Calculated properties

HSE06 predicts that PbSnGe2 (space group Pmc2_1, #26) (+1.6% biaxial strain in the (001) plane) has an atomic volume of 31.0 Å³/atom.
optPBE-vdW predicts that ordered Hf0.5Zr0.5S1.25Te0.75 (space group Pm, #6) has an atomic volume of 27.0 Å³/atom.
PET-MAD-S 1.6 (machine-learned potential) predicts that ordered Mg0.2Cd0.2Zn0.6S (space group R3m, #160) has an atomic volume of 21.3 Å³/atom.
PET-OMAD-S (machine-learned potential) predicts that TaMo2TiSi4 (space group Pmm2, #25) (+1.5% uniaxial strain along [010]) has an atomic volume of 14.7 Å³/atom.
PBEsol predicts that Sn6SiO8 (space group F-43m) (at 2.5 GPa) has an atomic volume of 17.3 Å³/atom. When Sn6SiO8 (P63mc) at ambient pressure is measured, the volume is 18.77 Å³/atom (diffraction).
rev-vdW-DF2 predicts that CdI2-type PdTe2 has an atomic volume of 24.7 Å³/atom. Measurements on PdTe2 (P-3m1) find a volume of 23.90 Å³/atom (113 K, diffraction).
MS1 gives ScGeIO6 (space group P312) an atomic volume of 13.3 Å³/atom.
PBEsol predicts that L10 GaTi has an atomic volume of 15.1 Å³/atom.
r2SCAN gives ordered Mg0.5Cd0.5Te (space group P-4m2, #115) an atomic volume of 34.5 Å³/atom.
vdW-DF2 gives ordered Sc0.25Al0.75N (space group P3m1, #156) (-1% biaxial strain in the (0001) plane) an atomic volume of 11.8 Å³/atom.
optB88-vdW gives delafossite AgInO2 (space group R-3m) (+1.6% biaxial strain in the (11-20) plane) an atomic volume of 15.4 Å³/atom. When unstrained AgInO2 (R-3m) is measured, the volume is 14.63 Å³/atom (diffraction).
r2SCAN+SOC gives LiNa2SbSeS3 (space group Cm) an atomic volume of 23.8 Å³/atom.
mBEEF predicts that AgCuZrMg (space group F-43m, #216) has an atomic volume of 17.4 Å³/atom.
HSE06 gives NaICl2 (space group C2/c, #15) (-1% biaxial strain in the (001) plane) an atomic volume of 31.7 Å³/atom.
r2SCAN gives InGaY4N6 (space group Cm) an atomic volume of 15.9 Å³/atom.
r2SCAN predicts that WTa5 (space group Cmmm, #65) has an atomic volume of 17.6 Å³/atom.